First-principles data

CdZn in P-6m2
functional: PBE
compression modulus: 48 GPa

WReTe4 in P-6m2, at 6 GPa
functional: rev-vdW-DF2
volume: 22.7 Å3/atom

HfW2S3Se3, sheet
functional: PBEsol
remark: doubtful
electron affinity (EA): 5.35 eV

PtS2, sheet
functional: PBE
ionization potential: 6.34 eV

NiAuRuAl in Pmmm, at a pressure of 9 GPa
functional: PW91
density of states within about 0.2 eV of the Fermi energy: 0.831 states/eV per atom
average vF: 2.561 10⁵ m/s

ScPb2SbO6 in Imm2, -2.4% biaxial strain in the (100) plane
functional: LDA
calculated VBM–CBM gap: 2.62 eV

NaLaTi2O6 in Fm-3m
functional: MACE-MPA-0 (machine-learned potential)
E_f: -3.16 eV per atom

ZrVMnOs in F-43m
functional: PBE
remark: doubtful
density of states within about 0.2 eV of the Fermi energy: 0.305 states/eV per atom

Ti6NbN7 in R-3m, at a pressure of 6 GPa
functional: PET-OMat-S (machine-learned potential)
volume: 9.6 Å3/atom

TiNi3GeSi3 in Pm, +3% biaxial strain in the (001) plane
functional: PET-OMat-S (machine-learned potential)
remark: doubtful: it relaxed to a cell whose proportions differ from the given one's by over 8%
elastic strain energy: 7.433 meV per atom
direction-averaged in-plane stress σip (positive for tension): 2.598 GPa

VFeNiSi in I-4m2
functional: PBE
calculated VBM–CBM gap: 0.00 eV

Pb5S2Se3 in R-3m
functional: r2SCAN
remark: doubtful
average electron effective mass: 0.16 m_e

SnSi5Ge6 in C2
functional: GFN1-xTB (tight binding)
frequency of the lowest Γ-point optical mode (negative values denote imaginary frequencies): 56.38 cm⁻¹

FeB-type YNi
functional: PBEsol
density of states within about 0.2 eV of the Fermi energy: 0.742 states/eV per atom
melting temperature: 1324 K
experiment: melting point = 1343 K (polycrystal, time-temperature thermal analysis)

NaCuBr2 in R-3m
functional: PET-OMat-S (machine-learned potential)
E_f: -0.90 eV per atom

TbAl4 in Imma, -3% (001) biaxial strain
functional: MACE-MPA-0 (machine-learned potential)
volume: 18.3 Å3/atom